compound; symmetry; case; functional; theoretical band gap [eV]; experiment
CdHfN2; No. 141; -; GLLB-SC; 1.23; -
Ba2IrO4; No. 139; under biaxial strain of -0.8% in the (100) plane; DFT-r2SCAN; 0.00; Ba2IrO4 (I4/mmm): band gap = 0.11 eV (film, 295 K, optical absorption edge)
W2Mo2CrN5; No. 156; ordered P3m1 structure with 14% unlike-atom pairs; PBEsol+DMFT; 0.00; -
CoSeS; Pmn21; no spin; optPBE-vdW; 0.00; -
C2MgN2Se2; No. 14; -; DFT-r2SCAN; 3.34; -
Cu2BiSbS2H4; No. 38; -; DFT-r2SCAN; 0.00; -
AgBi2S3Cl; No. 11; (001) biaxial strain, ε∥ = +2%, ε⊥ = 0; PBE0@PBE; 1.96; -
Ti4Mo3; No. 8; at 10 GPa; DFT-r2SCAN; 0.00; -